DD-r²SCANH predicts that Ge_Sb in orthorhombic Cs2LiSb (No. 63) (1 in 8) has a calculated widest DOS gap near the Fermi level E_F of 1.410 eV, a calculated ε(lowest unoccupied) − ε(highest occupied) of 1.410 eV, a total spin magnetic moment of the cell of 1 μ_B and a max. atomic spin moment m_s of 0.250 μ_B.
DFT (PBEsol) gives MgHgZn2Te3Se (Cm) an atomic volume of 29.2 Å3/atom.
TM gives tetragonal LaTa2Ir2 (No. 139) a DOS within ~0.4 eV of E_F of 0.616 states/eV per atom.
HSE12s predicts that the (100) tetragonal Pd6SnTe2 surface (No. 107) (6.0 Å film) has a DOS within ~0.2 eV of E_F of 0.331 states/eV per atom.
PET-OMAD-S (machine-learned potential) gives Hg_Zn in tetragonal Cs3ZnH5 (No. 140) (1 in 4) a substitution energy E_sub of 0.61 eV.
hybrid DFT (HSE06) gives Mn_Ga (site 1 of 3) in rhombohedral Ga7Te10 (No. 155) (1 in 14) a calculated widest DOS gap near the Fermi level E_F of 1.274 eV, a calculated ε(lowest unoccupied) − ε(highest occupied) of 0.000 eV, a total spin magnetic moment of the cell of 4 μ_B and a max. atomic spin moment m_s of 4.530 μ_B.
In experiments on Hg (P21/c), the volume is 45.13 Å³/atom (diffraction). MACE-MPA-0 (machine-learned potential) predicts that hexagonal quicksilver (Hg) (No. 194) has an atomic volume of 30.1 Å3/atom.
DFT (r2SCAN) gives Sn substituting for Ga in SrAg3Ga2 (P6/mmm) (1 in 12) a substitution energy E_sub of 0.22 eV.
SevenNet-0 (machine-learned potential) predicts that monoclinic NaHf2ZrO6 (No. 8) has a B_0 of 77 GPa.
TM gives rhombohedral FrKI2 (No. 166) a calculated minimum direct band gap of 3.607 eV.
DFT (PBEsol) gives monoclinic Hg2Mg7ZnSe2Te8 (No. 8) a formation energy per atom of -0.69 eV per atom.
hybrid DFT (HSE06) gives the (001) monoclinic KNaZnO2 surface (No. 15) (6.7 Å film) an E_vac − E_CBM of 1.65 eV.
hybrid DFT (HSE06) predicts that P_S (next to 3 Ba, 1 Ca and 2 Sr) in monoclinic Ba2SrCaS4 (No. 10) (1 in 16) has a calculated ε(lowest unoccupied) − ε(highest occupied) of 1.221 eV, a total spin magnetic moment of the cell of 1 μ_B and a max. atomic spin moment m_s of 0.641 μ_B.
hybrid DFT (HSE06) gives the (11-20) trigonal In2GaNSb2 surface (No. 156) (10.3 Å film) (remark: doubtful: this k-mesh is coarse for a metal) an E_vac − E_CBM of 4.47 eV.
DFT (r2SCAN) predicts that Cu2NbVO6 (R3) (remark: doubtful) has an average nearest-neighbor distance around Nb (CN = 3) of 1.898 Å.
r²SCAN+rVV10 predicts that Y_Ta (site 2 of 2) in monoclinic tantalum triselenide (TaSe3) (No. 11) (1 in 8) has a lattice constant a of 9.932 Å, a unit cell dimension b of 3.562 Å, a c-axis lattice parameter of 10.56 Å, a mean distance between the dopant and its 8 nearest neighbours of 2.882 Å and a relative change in volume per atom of 2.776 %.
DFT (r2SCAN) predicts that Ti_Nb (11-fold site) in orthorhombic pentaniobium trisilicide (Nb5Si3) (No. 69) (1 in 20) has a lattice constant a of 9.309 Å, a unit cell dimension b of 9.302 Å, a c-axis lattice parameter of 11.88 Å, a mean distance between the dopant and its 11 nearest neighbours of 2.886 Å and a relative change in volume per atom of -0.197 %.
r²SCAN+D3(BJ) predicts that tetragonal RbNaMg2P2 (No. 99) has a low-frequency dielectric constant of 12.2.
DFT (PBEsol) gives Zn_Sc^{×} (site 3 of 3) in tetragonal Sc6ZnGeN8 (No. 111) (32-atom cell) (remark: doubtful: the k-mesh, or the interpolation on it, may be too coarse) a calculated widest DOS gap near the Fermi level E_F of 1.399 eV.
Experimentally, CeIrSb (Pnma) has a = 7.351, b = 4.574, c = 7.935 Å (orthorhombic epsilon-TiNiSi type, powder, on the paper's own axes). DFT (r2SCAN) predicts that orthorhombic CeIrSb (No. 62) has a lattice constant a of 7.285 Å, a unit cell dimension b of 4.567 Å and a c-axis lattice parameter of 7.924 Å.
MACE-MPA-0 (machine-learned potential) predicts that I_i^{×} in cubic K2LaO6I (No. 225) (40-atom cell, from the pure elements) has a ΔE_f of 4.98 eV.
DFT (r2SCAN) gives the (10-10) trigonal TiTaC2 surface (No. 164) (8.9 Å film) a work function Φ of 4.15 eV.
MN12-SX predicts that Pd2Si (P31m) has a DOS within ~0.4 eV of E_F of 0.150 states/eV per atom.
N12 gives As_S (next to 1 Cr, 2 Ga and 1 Mg) in orthorhombic MgCrGaS4 (No. 74) (1 in 16) (remark: doubtful: the moment doesn't fit the electron count, so bands are partly filled on this k-mesh) a total spin magnetic moment of the cell of 11.65 μ_B and a max. atomic spin moment m_s of 2.787 μ_B.